DFT results

| Crystal | Space group | expt. | Theory | Remark | Result |
|---|---|---|---|---|---|
| orthorhombic BeSiN2 | Pna21 | - | HSE06 | - | theoretical smallest valence-to-conduction band separation at the same k-point 6.67 eV |
| BiZnO2I | P4mm | - | PBE | - | theoretical smallest valence-to-conduction band separation at the same k-point 2.25 eV |
| RbBeP | P4/nmm | - | HSE06 | - | theoretical smallest valence-to-conduction band separation at the same k-point 1.81 eV |
| rubidium aluminum molybdate (RbAlMo2O8) | P-3m1 | - | r²SCAN | - | theoretical smallest valence-to-conduction band separation at the same k-point 4.36 eV |
| Hg1201 (Ba2CuHgO4) | P4/mmm | - | HSE06 | - | theoretical smallest valence-to-conduction band separation at the same k-point 2.86 eV; density ρ 6.81 g/cm^3 |
| Sb2Te2S | Pm | - | HSE06 | - | theoretical smallest valence-to-conduction band separation at the same k-point 1.04 eV |
| Ba4S3Cl2 | R-3m | - | HSE06 | - | theoretical smallest valence-to-conduction band separation at the same k-point 3.74 eV |
| AcInNb2O7 | Amm2 | - | HSE06 | - | theoretical smallest valence-to-conduction band separation at the same k-point 2.64 eV |
| CuScSe2 (copper scandium selenide) | P3m1 | - | HSE06 | - | theoretical smallest valence-to-conduction band separation at the same k-point 2.26 eV |
| BiF3 | Ama2 | - | HSE06 | - | theoretical smallest valence-to-conduction band separation at the same k-point 6.78 eV |
| NaLuO2 (sodium lutetium oxide) | R-3m | - | HSE06 | - | theoretical smallest valence-to-conduction band separation at the same k-point 5.59 eV |
| Cs16Lu5Al11O32 | P1 | - | HSE06 | - | theoretical smallest valence-to-conduction band separation at the same k-point 4.77 eV; density ρ 4.77 g/cm^3; signed distance to the hull of all other phases (positive above) 48 meV per atom |
| Cs3LuF6 (cesium lutetium fluoride) | P2_1/c | - | HSE06 | - | theoretical smallest valence-to-conduction band separation at the same k-point 8.06 eV |
| KTcF4 (potassium technetium fluoride) | P2_1/c | - | r²SCAN+rVV10 | - | theoretical smallest valence-to-conduction band separation at the same k-point 2.69 eV |
| Sr3BrCl5 | P3m1 | - | HSE06 | - | theoretical smallest valence-to-conduction band separation at the same k-point 6.57 eV; density ρ 3.24 g/cm^3; signed distance to the hull of all other phases (positive above) 9 meV per atom |
| lithium fluoride (LiF) | R3m | LiF (Fm-3m): band gap 14.2 eV | r²SCAN | - | theoretical smallest valence-to-conduction band separation at the same k-point 10.13 eV |
| orthorhombic CrVO4 | Cmcm | - | r²SCAN+U | - | theoretical smallest valence-to-conduction band separation at the same k-point 2.68 eV |
| NaCo(CO3)2 | R3 | - | HSE06 | - | theoretical smallest valence-to-conduction band separation at the same k-point 4.20 eV |
| K2SrCdSb2 | Pmc21 | - | HSE06 | - | theoretical smallest valence-to-conduction band separation at the same k-point 0.86 eV |
| RbP2N3F2 | P31m | - | HSE06 | - | theoretical smallest valence-to-conduction band separation at the same k-point 6.89 eV |
| LiSrVO4 | Cc | - | HSE06 | - | theoretical smallest valence-to-conduction band separation at the same k-point 5.64 eV |
| NaMn4O8 (sodium manganese oxide) | P4_2/m | - | r²SCAN+U | - | theoretical smallest valence-to-conduction band separation at the same k-point 1.36 eV |
| SrHg(CO3)2 | P2_1/c | - | HSE06 | - | theoretical smallest valence-to-conduction band separation at the same k-point 4.92 eV |
| zinc tungstate (ZnWO4) | F-43m | ZnWO4 (sanmartinite, P2/c): density 7.872 g/cm³ (X-ray density) | HSE06 | - | theoretical smallest valence-to-conduction band separation at the same k-point 6.67 eV; density ρ 3.36 g/cm^3; signed distance to the hull of all other phases (positive above) -31 meV per atom |
| Na2MgSe2 (sodium magnesium selenide) | Ibam | - | HSE06 | - | theoretical smallest valence-to-conduction band separation at the same k-point 3.07 eV; density ρ 2.96 g/cm^3; signed distance to the hull of all other phases (positive above) 4 meV per atom |
| Na6HfO5 (sodium hafnium oxide) | I4mm | - | HSE06 | - | theoretical smallest valence-to-conduction band separation at the same k-point 4.00 eV; density ρ 4.15 g/cm^3; signed distance to the hull of all other phases (positive above) 13 meV per atom |
| PtI3Cl | P-1 | - | HSE06 | - | theoretical smallest valence-to-conduction band separation at the same k-point 1.47 eV |
| FeGaAs2 | I-42d | - | r²SCAN | - | theoretical smallest valence-to-conduction band separation at the same k-point 0.83 eV |
| CuCr3VS6 (copper chromium vanadium sulfide) | R3 | - | r²SCAN | - | theoretical smallest valence-to-conduction band separation at the same k-point 1.12 eV |
| SmOCl | P4/nmm | - | HSE06 | 4f levels left out | theoretical smallest valence-to-conduction band separation at the same k-point 6.16 eV |
| PbLaO2Cl | P4/nmm | - | r²SCANh | - | theoretical smallest valence-to-conduction band separation at the same k-point 3.83 eV; density ρ 6.81 g/cm^3; signed distance to the hull of all other phases (positive above) 23 meV per atom |
| β-bismuth monoiodide | - | band gap 0.09 eV (ARPES) | HSE06 | - | theoretical smallest valence-to-conduction band separation at the same k-point 1.24 eV |